- SiGeO4 in P21, (100) surface, 4.4 Å film: PBEsol valence band maximum below the vacuum level 8.37 eV
- CsCl-type AgLi in #221, (110) surface, 4.4 Å film: r2SCAN surface energy σ 0.66 J/m2
- NZr2 in #136, substitutional carbon on the nitrogen site (C_N), 1 in 8: LDA (remark: doubtful: it includes the strain energy of another functional's geometry) ΔE_sub 2.80 eV
- TaNbP2O10 in P4mm: SevenNet-l3i5+D3(BJ) (machine-learned potential) incompressibility 119 GPa
- Fe4SnSi3 in R3: PBE average volume per atom 12.6 A^3/atom
- Mo3W in #123, substitutional niobium on the tungsten site (Nb_W), under +1.5% of biaxial strain in the (001) plane, 25% Nb: PBEsol DOS near EF (about ±0.4 eV) 0.553 states/eV per atom
- SiTa2 in #140, neutral silicon-on-tantalum antisite defect (Si_Ta), 24-atom cell, Si-rich: PET-OMAD-S (machine-learned potential) E_form 0.93 eV
- alpha-quartz O2Si in #152: HSE06@PBE calculated Eg^dir 7.733 eV [experimental value: O2Si (P42/mnm): optical gap 8.75 eV (single crystal, 290 K, optical absorption threshold)]
- β-LiPb in Pm-3m, (110) surface, 14.9 Å film: r2SCAN+D3(BJ) DOS near EF (about ±0.2 eV) 0.395 states/eV per atom
- Al2AsBiO6 in #6: PBE0@PBE calculated band gap 5.26 eV
- Ga2ScAlP4 in I212121: HSE06 (remark: doubtful: it includes the strain energy of another functional's geometry) GaAlP2–GaScP2 mixing energy (P-4m2 endmembers as reference) 26.72 meV/atom
- FeCoSi4 in R-3m, (11-20) surface, 3.8 Å film: PBE (remark: doubtful) mean nearest-neighbour (NN) spacing 2.286 Å, distance between the top and bottom atomic planes of the slab 2.079 Å, shortest interatomic contact 2.277 Å
- Al2F8KRb in #65: PET-MAD-S 1.6 (machine-learned potential) (remark: doubtful: the cell and its end members may not have kept one structure) KAlF4–RbAlF4 mixing energy (P4/mbm endmembers as reference) 1.652 meV/atom
- Ga3InS3Se in #156: PBE+D3(BJ) unit cell dimension a 3.712 Å, unit cell dimension c 15.78 Å
- zinc-blende GaN in F-43m, (110) surface, 6.4 Å film: PBEsol calculated band gap 1.65 eV [experimental value: bulk GaN (zincblende, F-43m): band gap 3.3 eV (0 K)]
- AlGaN2 in #115, (100) surface, 11.0 Å film: PBE calculated Eg^dir 2.245 eV
- Co, film with its surfaces parallel to the (001) planes, about 14 Å thick, with Rh for the outermost Co: PBEsol magnetic moment 1.31 μB per atom
- AlB2-type B2Nb in #191, substitutional titanium on the niobium site (Ti_Nb), under +1.2% of biaxial strain in the (0001) plane, 1 in 8: LDA DOS near EF (about ±0.4 eV) 0.310 states/eV per atom
- bct In, (001) surface, 9.0 Å film: PET-OMat-S (machine-learned potential) surface energy σ 0.36 J/m2 [experimental value: In (I4/mmm): mean surface energy 0.674 J/m² (high temperature, near melting point)]
- N3NaSi2 in #36, (110) surface, 9.5 Å film: HSE06@PBE calculated band gap 4.29 eV
- AlLi, film with its surfaces parallel to the (110) planes, about 11 Å thick: r2SCAN E_vac − EF 4.10 eV
- InGaNAs, (11-20) film, about 8 Å thick (on the ordered crystal's own axes), with Sb for the outermost As: HSE06 electron affinity 4.26 eV
- BaSrZrMnO6 in Pmmm: HSE06 (remark: not the ground state) magnetic moment 0.30 μB per atom
- AlGaAs2 in P4/mmm, Si substituting for Al, 1 in 8: PBE+D3(BJ) (remark: doubtful: it includes the strain energy of another functional's geometry) ΔE_sub 0.71 eV